Within DFT (PBEsol), orthorhombic Ni3Mn3Sc5Mg [Imm2] is found to have an atomic volume of 15.6 Å³ per atom. Within hybrid DFT (HSE06), Na2IrF6 [P-31m] is found to have a calculated band-gap energy of 2.07 eV. Within DFT (r2SCAN), tetragonal AlMo2Co3 [P4/mmm] (same cell size and shape as Ti3Mo2Al) is found to have a mean nearest-neighbour distance of 2.721 Å and an average nearest-neighbor distance at the 14-coordinate Co site of 2.934 Å. Cs2AgBiBr6 [Fm-3m] was studied in DFT (PBEsol), where its mean high-frequency relative permittivity equals 5.473, its orientationally averaged refractive index in the long-wavelength limit equals 2.340 and its ne − no equals 0.000. orthorhombic cadmium diphosphide [Pna2_1] (under 3 GPa) was studied in MACE-MPA-0 (machine-learned potential), where its atomic volume equals 22.6 Å³ per atom. Experiment gives CdP2 (Pna21) at ambient pressure a volume of 23.07 Å³/atom (diffraction). Within vdW-DF-C09, monoclinic LiRbH2Br2Cl2 [C2] (C2 ordering, 44% unlike pairs) (remark: doubtful: it includes the strain energy of another functional's geometry) is found to have a formation energy from the elements of -1.42 eV/atom. Within AM05, monoclinic GaAl3Fe2 [C2] is found to have a formation energy from the elements of -0.33 eV/atom. Within SCAN+rVV10, triclinic Au3InO6 [P-1] is found to have a calculated direct gap Eg,dir of 1.653 eV. Mo2FePt9 [P4/mmm] (on the lattice of Cr2FePt9) was studied in DFT (r2SCAN), where its elastic stiffness constant C13 equals 241.0 GPa, its elastic stiffness constant C33 equals 387.4 GPa, its elastic stiffness constant C44 equals 133.1 GPa, its largest atomic spin magnetic moment equals 3.564 μB, its νH equals 0.348 and its aggregate compressional wave velocity VP equals 4.780 km s⁻¹. orthorhombic NiIrFeV [Pmmm] ((001)-plane biaxial strain: +1%, cell clamped out of plane) was studied in DFT (LDA) (remark: doubtful), where its near-Fermi-level density of states (DOS, window half-width ≈ 0.2 eV) equals 0.662 states/eV per atom, its mean magnitude of the group velocity on the Fermi surface equals 3.042 10⁵ m/s, its DOS spin polarization near EF equals -39.25 % and its largest atomic spin magnetic moment equals 1.921 μB. Within DFT (LDA), orthorhombic MnTe5 [Cmmm] (remark: not the ground state) is found to have a near-Fermi-level density of states (DOS, window half-width ≈ 0.2 eV) of 0.513 states/eV per atom, a DOS spin polarization near EF of -21.50 %, a largest atomic spin magnetic moment of 3.509 μB, a uniaxial magnetocrystalline anisotropy constant Ku (positive for easy axis) of 0.371 MJ/m³ and an orbital moment m_orb of the most strongly magnetic element of 0.088 μB. rhombohedral Al2Sc3Y3N8 [R3m] (uniaxially strained by -1.5% along [1-100]) was studied in hybrid DFT (HSE06), where its c equals 62.74 Å, its density equals 5.067 g/cm³, its mean nearest-neighbour distance equals 2.216 Å, its minimum first-shell distance around N equals 2.112 Å, its longest N–neighbour distance in the first coordination sphere equals 2.362 Å and its average lateral strain equals 0.405 %.